DFT results

Experimentally, C32H22Br2O2 (P-1) has a = 7.904, b = 9.186, c = 9.414 Å (153.1 K, X-ray diffraction, on the paper's own axes).
Task: estimate the r2SCAN+D3(BJ) result for C₃₂H₂₂Br₂O₂ [P-1, triclinic].
Answer: lattice constant a 7.858 Å, lattice constant b 9.160 Å, lattice constant c 9.328 Å, density 1.686 g/cm³, mean distance to the nearest neighbour 1.180 Å and shortest distance from O to its first shell of neighbours 1.207 Å